Computed values

GFN1-xTB (tight binding) predicts that C7Si9 in R3m has a density of states within about 0.4 eV of the Fermi level of 0.196 states/eV per atom.

DFT-PBEsol predicts that ReW8 in I4/mmm has an energy of formation of 0.0 eV per atom.

MS-B86bl gives B4RuU in Cmmm (uniaxial strain ∥ [001]: +3%) a volume of 10 Å³ per atom.

DFT-r2SCAN predicts that AlIn5N7Y in R3m (under biaxial strain of -1% in the (0001) plane) has a volume of 12 Å³ per atom.

Measurements on NiMoO4 (C2/m) find an ordered moment of 1.62 μB (for Ni, 1.5 K, neutron powder diffraction). DFT (LDA) predicts that wolframite-type NiMoO4 in P2/c (spins parallel) has a largest spin moment on one atom of 1.076 μB.

DFT-r2SCAN predicts that Fe6CGe2 in P-62m has a bulk modulus of 190 GPa.

HSEsol predicts that NiPd2Sb4 in R-3m has a density of states within about 0.2 eV of the Fermi level of 0.433 states/eV per atom.

GFN1-xTB (tight binding) predicts that GeSi5 in P2/c (+1% biaxial strain in the (001) plane) has a calculated smallest direct gap of 0.321 eV.

DFT-PBEsol predicts that beta-Li3O4Ta (uniaxial strain ∥ [001]: -1%) has a mean electron mass of 1.46 electron masses.

SevenNet-l3i5 (machine-learned potential) gives Ni2Ru3Sc6 in Immm a shear modulus (Hill average) of 19.59 GPa, a Young's modulus (Hill average) of 55.04 GPa, a Poisson's ratio (Hill average) of 0.405, a longitudinal speed of sound in a polycrystal of 4.574 km/s, a transverse speed of sound in a polycrystal of 1.831 km/s and an elastic Debye temperature of 236.3 K.

DFT-PBEsol gives Ba2BiNbO6 in I4/m a mean electron mass of 0.56 electron masses.

DFT-r2SCAN gives FIRb in I4/mmm a mean electron mass of 0.90 electron masses.

HSE12s gives In2OSr6 in Fm-3m (uniaxial strain ∥ [111]: -0.5%) a calculated band gap of 0.0 eV.

DFT-PBEsol gives HgKRbSb in F-43m a volume of 32 Å³ per atom.

DFT-PBEsol predicts that ordered InGaS0.5Te2.5 in Cm (under biaxial strain of +4.5% in the (100) plane) has a volume of 34 Å³ per atom.

vdW-DF2 predicts that C5Nb2Si2Ti in P3m1 (at the lattice parameters of ZrNb2Si2C5) has a density of states within about 0.2 eV of the Fermi level of 0.424 states/eV per atom.